| Compound | Space group | Case | Method | Remark | Highest phonon wavenumber at q = 0 (without LO–TO splitting) [cm-1] | measured |
|---|---|---|---|---|---|---|
| PbSnSSe | R3m | at 0.5 GPa | PET-OMAD-S (machine-learned potential) | without LO-TO splitting | 216 | - |
| PN2F5 | P1 | - | PET-MAD-S 1.6+D3(BJ) (machine-learned potential) | without LO-TO splitting | 2435 | - |
| In2Ga2AsP3 | P3m1 | on the lattice of In2Al2AsP3 | PET-OMAD-S (machine-learned potential) | without LO-TO splitting | 351 | - |
| SrIrO6I | P312 | - | r2SCAN | without LO-TO splitting | 674 | - |
| CuGe2P3 | Imm2 | - | r2SCAN | without LO-TO splitting | 404 | - |
| Cd4MgHgSe5Te | Cm | - | PET-OMat-S (machine-learned potential) | without LO-TO splitting | 269 | - |
| CdMg4S2Se3 | R3m | - | r2SCAN | without LO-TO splitting | 388 | - |
| TiV2Ru | Immm | - | PET-MAD-S 1.6 (machine-learned potential) | without LO-TO splitting | 321 | - |
| WF5 (tungsten pentafluoride) | C2/c | +1.2% isotropic strain within the (001) plane | rVV10 | without LO-TO splitting | 686 | unstrained WF5 (C2/m): highest zone-centre phonon = 751 cm⁻¹ (powder, 295 K, ATR infrared spectroscopy) |
| TiMnRhPb | F-43m | - | optB88-vdW | without LO-TO splitting | 210 | - |
| TiSi4C5 | I-4 | +3.6% isotropic strain within the (001) plane | r2SCAN | without LO-TO splitting | 783 | - |
| B2 TiCo | Pm-3m | +2.25% shear strain between [001] and [110] | MEAM (force field) | without LO-TO splitting | 318 | - |